We ran r²SCAN on delta′-Ti2N (+2% biaxial strain in the (001) plane) and found that its mean density of states in a window of roughly ±0.2 eV centred on EF is 0.467 states/eV per atom, its E(ε) − E(0) is 13.98 meV/atom and its average in-plane stress (tensile positive) is 8.439 GPa.
We ran LAK on CoAl4 (R-3m) and found that its mean density of states in a window of roughly ±0.2 eV centred on EF is 0.396 states/eV per atom, its DOS spin polarization near EF is -20.20 % and its largest on-site spin moment is 1.325 μB.
We ran optB86b-vdW on intermetallic Ti3WPd2 (Cmmm) and found that its mean density of states in a window of roughly ±0.2 eV centred on EF is 0.975 states/eV per atom.
When intermetallic ZrCu2Pb2 (I4/mmm) (on the lattice of ZrCu2Ge2) is calculated with r²SCAN, the mean density of states in a window of roughly ±0.2 eV centred on EF is 0.333 states/eV per atom.
When intermetallic AuPt (P-6m2) is calculated with mBEEF, the mean density of states in a window of roughly ±0.2 eV centred on EF is 1.164 states/eV per atom and the avg. Fermi velocity vF is 3.340 10⁵ m/s.
We ran HISS on titanium tungsten niobium carbide (TiW2NbC2) (Pm) and found that its mean density of states in a window of roughly ±0.2 eV centred on EF is 0.283 states/eV per atom.
We ran r²SCAN on NbCuZn (Cmcm) (on the lattice of NbIrZn) and found that its mean density of states in a window of roughly ±0.2 eV centred on EF is 0.730 states/eV per atom.
When Sc2AsTe (R-3m) is calculated with OFR2, the mean density of states in a window of roughly ±0.2 eV centred on EF is 0.461 states/eV per atom and the avg. Fermi velocity vF is 4.711 10⁵ m/s.
When Hf3ZrO (Pm-3m) is calculated with r²SCAN, the mean density of states in a window of roughly ±0.2 eV centred on EF is 0.648 states/eV per atom, the Drude plasma energy ħω_p averaged over directions is 4.710 eV and the product of resistivity and electron mean free path, averaged over directions is 11.43 10⁻¹⁶ Ω m².
We ran HSE on intermetallic Au2InSn (Pm) and found that its mean density of states in a window of roughly ±0.2 eV centred on EF is 0.289 states/eV per atom and its avg. Fermi velocity vF is 11.78 10⁵ m/s.
When intermetallic Y3Fe2Zn (P4/mmm) is calculated with PBEsol+SOC, the mean density of states in a window of roughly ±0.2 eV centred on EF is 1.204 states/eV per atom, the largest on-site spin moment is 2.310 μB and the largest single-atom μ_orb (magnitude) is 0.080 μB.
We ran GGA-PBEsol on InGaAsSb (P4mm) (+0.75% biaxial strain in the (001) plane) and found that its mean density of states in a window of roughly ±0.2 eV centred on EF is 0.367 states/eV per atom, its avg. Fermi velocity vF is 8.201 10⁵ m/s, its Drude plasma energy ħω_p averaged over directions is 5.581 eV, its unscreened plasma energy in the basal plane is 6.622 eV, its ħω_p,c is 2.394 eV and its product of resistivity and electron mean free path, averaged over directions is 14.77 10⁻¹⁶ Ω m².
When Al4AsS3 (I4/mmm) (+3.6% uniaxial strain along [001]) is calculated with r2SCAN+rVV10, the mean density of states in a window of roughly ±0.2 eV centred on EF is 0.304 states/eV per atom, the E(ε) − E(0) is 7.161 meV/atom and the uniaxial stress (+ tensile, − compressive) is 3.460 GPa.
When Zr3Se2Te4 (P-3m1) is calculated with optB88-vdW, the mean density of states in a window of roughly ±0.2 eV centred on EF is 0.295 states/eV per atom.
We ran SOGGA11 on VIr (P21/m) (on the lattice of NbIr) and found that its mean density of states in a window of roughly ±0.2 eV centred on EF is 1.072 states/eV per atom and its avg. Fermi velocity vF is 2.793 10⁵ m/s.
When TaV2SiC4 (P3m1) is calculated with r2SCAN+SOC, the mean density of states in a window of roughly ±0.2 eV centred on EF is 0.577 states/eV per atom.
We ran r²SCAN on intermetallic CdY2Ag (P4/mmm) (+1.2% biaxial strain in the (001) plane) and found that its mean density of states in a window of roughly ±0.2 eV centred on EF is 0.728 states/eV per atom, its avg. Fermi velocity vF is 3.911 10⁵ m/s, its E(ε) − E(0) is 1.653 meV/atom and its average in-plane stress (tensile positive) is 1.085 GPa.
When manganese cobalt phosphide (MnCo5P) (P4/mmm) is calculated with r²SCAN, the mean density of states in a window of roughly ±0.2 eV centred on EF is 1.057 states/eV per atom, the DOS spin polarization near EF is -48.98 % and the largest on-site spin moment is 3.400 μB.
We ran LDA on NbW2Mo2C5 (P3m1) and found that its mean density of states in a window of roughly ±0.2 eV centred on EF is 0.294 states/eV per atom.
When calcium rhodium arsenide (Ca2Rh3As) (R-3m) (-1% biaxial strain in the (0001) plane) is calculated with HSE, the mean density of states in a window of roughly ±0.2 eV centred on EF is 0.358 states/eV per atom, the E(ε) − E(0) is 2.282 meV/atom and the average in-plane stress (tensile positive) is -2.289 GPa.
We ran HSE on barium iridium oxide (BaIrO2) (Cmcm) and found that its mean density of states in a window of roughly ±0.2 eV centred on EF is 0.346 states/eV per atom.
When iron boride (Fe2B) (C2/m) is calculated with HSE, the mean density of states in a window of roughly ±0.2 eV centred on EF is 0.300 states/eV per atom, the DOS spin polarization near EF is 1.97 % and the largest on-site spin moment is 2.968 μB. As measured, Fe2B (tetragonal CuAl2-type, I4/mcm) has an ordered moment of 1.9 μB (for Fe).
We ran HSE on intermetallic TaZr3 (Pmm2) and found that its mean density of states in a window of roughly ±0.2 eV centred on EF is 0.825 states/eV per atom and its avg. Fermi velocity vF is 4.292 10⁵ m/s.
We ran GGA-PBEsol on barium silicide (BaSi2) (P6/mmm) (-1% uniaxial strain along [11-20]) and found that its mean density of states in a window of roughly ±0.2 eV centred on EF is 0.579 states/eV per atom, its avg. Fermi velocity vF is 5.489 10⁵ m/s, its E(ε) − E(0) is 0.335 meV/atom and its uniaxial stress (+ tensile, − compressive) is -0.519 GPa.
When Ta2SiGe (P2/m) is calculated with GGA-PBEsol, the mean density of states in a window of roughly ±0.2 eV centred on EF is 0.415 states/eV per atom, the avg. Fermi velocity vF is 7.547 10⁵ m/s, the GH is 80.82 GPa, the VRH Young's modulus is 211.4 GPa, the Drude plasma energy ħω_p averaged over directions is 6.838 eV and the product of resistivity and electron mean free path, averaged over directions is 9.208 10⁻¹⁶ Ω m².
When intermetallic ZnPdCuSn (I-4m2) is calculated with r²SCAN, the mean density of states in a window of roughly ±0.2 eV centred on EF is 0.273 states/eV per atom, the avg. Fermi velocity vF is 8.416 10⁵ m/s, the Drude plasma energy ħω_p averaged over directions is 6.106 eV, the unscreened plasma energy in the basal plane is 6.734 eV, the ħω_p,c is 4.601 eV and the product of resistivity and electron mean free path, averaged over directions is 14.20 10⁻¹⁶ Ω m².
We ran r2SCAN+SOC on intermetallic Hf4PtZn (Cmmm) and found that its mean density of states in a window of roughly ±0.2 eV centred on EF is 0.625 states/eV per atom.
We ran rev-vdW-DF2 on intermetallic Ta3ZrW2 (P4/mmm) (+3% uniaxial strain along [001], other dimensions held) and found that its mean density of states in a window of roughly ±0.2 eV centred on EF is 0.983 states/eV per atom.
We ran AM05 on Sc4PAs3 (Cmmm) (-1.5% uniaxial strain along [010]) and found that its mean density of states in a window of roughly ±0.2 eV centred on EF is 0.138 states/eV per atom.
We ran r²SCAN on In4Sb3As (P3m1) and found that its mean density of states in a window of roughly ±0.2 eV centred on EF is 0.030 states/eV per atom.
When vanadium nickel silicide (V2NiSi2) (Immm) is calculated with r2SCAN+rVV10, the mean density of states in a window of roughly ±0.2 eV centred on EF is 0.447 states/eV per atom.
When intermetallic ZrAuCu4 (F-43m) (+0.8% biaxial strain in the (111) plane) is calculated with HSE, the mean density of states in a window of roughly ±0.2 eV centred on EF is 0.414 states/eV per atom, the E(ε) − E(0) is 1.527 meV/atom and the average in-plane stress (tensile positive) is 2.124 GPa.